Calculated properties

Calculations on β-Y2Si2O7 (No. 12) with DFT (LDA) yield a magnetic moment of 0.0 μB per atom. Calculations on a (001)-oriented Ge1 La1 Ti1 surface (No. 139) with r2SCAN+rVV10 yield a work function of 2.3 eV. With hybrid DFT (HSE06), we obtain for Bi1 I1 Se1 (No. 156) a calculated direct band gap of 1.68 eV. As measured, Bi1 I1 Se1 (Pnma) has a smallest direct gap of 1.39 eV (film, room-temperature photoluminescence peak). With r2SCAN+rVV10, averaged at 300 K, we obtain for monoclinic GaAlO3 (C2/m) a mean hole effective mass m_h* of 3.40 mₑ. Calculations on GaAs doped with carbon to 10^17.3 atoms/cm³ and grown at a temperature of 600 °C (anion share 0) with VASP (PBEsol with hybrid band edges) yield a log10 p (cm^-3) of 17.27, an E_A − E_V of 0.0205 eV and a supersaturation expressed as a chemical potential difference of 0.946 eV. Calculations on MgCd3S3Te grown cation-first on GaIn3As4 that is strained by −1.15% with HSE06 with PBE spin-orbit shift and PBE potential alignment (remark: positive if it keeps its carrier in the second material) yield a VBO of 1.48 eV and a conduction band offset (CBO) of -0.0504 eV. Calculations on a (001)-oriented Ge1 Te1 Th1 surface (No. 129) with DFT (r2SCAN) yield a surface formation energy of 0.2 J/m2. With r2SCAN+rVV10, we obtain for a (0001)-oriented As4 Cs1 I1 O6 surface (No. 191) an ionization potential (semilocal DFT) of 6.31 eV and a depth of the conduction band minimum below the vacuum level in semilocal DFT of 3.40 eV.